Calculated properties

At the DFT (r2SCAN) level, In5PAs4 [Imm2] shows an atomic volume of 27.9 Å^3/atom.

At the rVV10 level, monoclinic Bi2Sb4S4Te5 [Cm] shows an atomic volume of 31.0 Å^3/atom.

According to MACE-MPA-0 (machine-learned potential), tetragonal HfV2WN2 [P4mm] has an atomic volume of 11.8 Å^3/atom.

At the hybrid DFT (HSE06) level, trigonal Cs3F2Cl [P-3m1] shows an atomic volume of 32.4 Å^3/atom.

According to r²SCAN+D3(BJ), NbWS2Te2 [Cm] has an atomic volume of 22.5 Å^3/atom.

According to EAM (force field), trigonal CoAu3Al6 [P3m1] has an atomic volume of 18.2 Å^3/atom.

At the DFT (PBEsol) level, orthorhombic Fe12Ga3Ge [Imm2] shows an atomic volume of 11.7 Å^3/atom.

At the r²SCAN+D3(BJ) level, tetragonal YBiO2I2 [P4mm] shows an atomic volume of 24.1 Å^3/atom.

At the DFT (PBEsol) level, tetragonal Hf2O [P4_2/mnm] shows an atomic volume of 15.1 Å^3/atom.

At the DFT (PBEsol) level, Co2Pt3Ni4 [C2/m] shows an atomic volume of 12.1 Å^3/atom.

According to DFT (PBEsol), orthorhombic Zr3Ni4Si3Ge [Imm2] has an atomic volume of 14.1 Å^3/atom.

At the PET-OMat-S (machine-learned potential) level, CoB [Pnma] shows an atomic volume of 7.8 Å^3/atom. As measured, it has a volume of 7.86 Å³/atom (diffraction).

According to BEEF-vdW, tetragonal MgPd4Ag4 [I4/mmm] has an atomic volume of 17.0 Å^3/atom.

At the DFT (r2SCAN) level, orthorhombic Ti2NbSi6 [C222] shows an atomic volume of 14.2 Å^3/atom.

At the PET-OMAD-S (machine-learned potential) level, Ag3BrI2 [Imm2] shows an atomic volume of 32.1 Å^3/atom.

According to PET-OMat-S (machine-learned potential), orthorhombic Fe2MoMn [Immm] has an atomic volume of 12.4 Å^3/atom.

According to DFT-LDA, rhombohedral Ca3SiN3 [R-3] has an atomic volume of 14.7 Å^3/atom.

According to DFT (r2SCAN), BaCa2Pb [Cmcm] has an atomic volume of 40.7 Å^3/atom.

According to rigid-ion Morse (force field), orthorhombic MgCaO2 [Pmmn] has an atomic volume of 11.6 Å^3/atom.

At the DFT (r2SCAN) level, rhombohedral Zr8Ga4B3C [R-3m] shows an atomic volume of 17.5 Å^3/atom.

At the DFT (PBEsol) level, CaZn2Al2 [I4/mmm] (remark: doubtful: it relaxed to a cell whose proportions differ from the given one's by over 8%) shows an atomic volume of 18.7 Å^3/atom.

At the SevenNet-0 (machine-learned potential) level, tetragonal K10PdPtAg2O4 [I4/mmm] shows an atomic volume of 30.0 Å^3/atom.

According to DFT (PBEsol), cubic MgAuIn [F-43m] has an atomic volume of 22.1 Å^3/atom.

According to DFT (r2SCAN), tetragonal YNbO4 [I4_1/amd] has an atomic volume of 14.6 Å^3/atom. In the lab, YNbO4 (C2/c) shows a volume of 12.22 Å³/atom (diffraction).

According to DFT (PBEsol), hexagonal LaCu3Ge2 [P6_3/mmc] has an atomic volume of 16.8 Å^3/atom.

At the DFT (PBEsol) level, orthorhombic MnVSb2O8 [Cmmm] shows an atomic volume of 11.1 Å^3/atom.

At the PET-MAD-S 1.6 (machine-learned potential) level, orthorhombic SrZnGa [Imm2] shows an atomic volume of 23.6 Å^3/atom.

According to hybrid DFT (HSE06), orthorhombic BaSrMgAs2 [Cmc2_1] has an atomic volume of 30.6 Å^3/atom.

According to DFT (PBEsol), TiV2Si6 [C222] has an atomic volume of 12.9 Å^3/atom.

At the DFT (PBEsol) level, orthorhombic RbNa2AsO4 [I222] shows an atomic volume of 15.7 Å^3/atom.

According to DFT (r2SCAN), rhombohedral LaYNi7 [R3m] has an atomic volume of 14.3 Å^3/atom.

At the r²SCAN+SOC level, tetragonal BaAuIn2Ge [I4mm] shows an atomic volume of 25.8 Å^3/atom.